We ran r2SCAN+rVV10 on Ag3PS4 (Pmn2_1) and found that its calculated direct gap Eg,dir is 1.551 eV. In experiments on Ag3PS4 (Pmn21), the band gap is 2.43 eV (powder, diffuse reflectance).

We ran PET-OMat-S (machine-learned potential) on Zr3CN (R3c) and found that its bulk modulus is 176 GPa.

We ran PW91 on NbTi3O8 (Pmm2) (+1.2% biaxial strain in the (010) plane) (remark: doubtful) and found that its density of electronic states g(E) within roughly 0.4 eV on either side of the Fermi level is 0.326 states/eV per atom.

When the ruthenium hydride RuH3 (R-3c) is calculated with DFT (PBEsol), the density of electronic states g(E) within roughly 0.4 eV on either side of the Fermi level is 0.496 states/eV per atom and the largest single-site spin moment (m_max) is 0.002 μ_B.

We ran PET-MAD-S 1.6+D3(BJ) (machine-learned potential) on GeC7 (P-43m) ((001) in-plane biaxial strain of +1%) and found that its E(ε) − E(0) is 3.519 meV atom⁻¹ and its mean in-plane stress σ∥ (positive = tensile) is 7.851 GPa.

We ran HSEsol on the hafnium niobium chromium nitride Hf3Nb2Cr3N8 (Pm) ((100) in-plane biaxial strain of +3%) and found that its largest single-site spin moment (m_max) is 2.334 μ_B.

When CdHfO3 (C2/m) is calculated with DFT (PBEsol), the volume is 13.9 A^3/atom.

We ran r2SCAN+D3(BJ) on TaScSb2Cl2 (P2/m) and found that its density of electronic states g(E) within roughly 0.2 eV on either side of the Fermi level is 0.395 states/eV per atom.